Computed values

1. Ti₅Ru₃ (space group P4/mmm): HISS volume 15 Å³ per atom
2. Mg₅Cu (space group P6̄2m): DFT (LDA) volume 19 Å³ per atom
3. AuCuAl₂Se₄ (space group I4̄): DFT-r2SCAN volume 23 Å³ per atom
4. VAu₃ (space group Pm3̄m): r²SCAN+rVV10 volume 17 Å³ per atom
5. fcc palladium, ε_biax = -0.75% in the (111) plane: PET-MAD-S 1.6 (machine-learned potential) volume 15 Å³ per atom [measured: unstrained Pd (Fm-3m): volume 14.71 Å³/atom (diffraction)]
6. LaScS₃ (space group Cmcm): DFT-PBEsol volume 21 Å³ per atom
7. Ag3VSe4 (space group P-43m): optB88-vdW volume 29 Å³ per atom
8. MgTiGa₂ (space group P4/mmm): HSE03 volume 16 Å³ per atom
9. KSr₂SbO (space group P4/mmm): DFT-r2SCAN volume 27 Å³ per atom
10. Au₃SbSe₄ (space group I4̄2m): DFT-HSE06 volume 27 Å³ per atom
11. NbFe₄Pd (space group F4̄3m): OFR2 volume 12 Å³ per atom
12. Sr₂Al₃Sn (space group R3̄m): DFT-PBEsol volume 24 Å³ per atom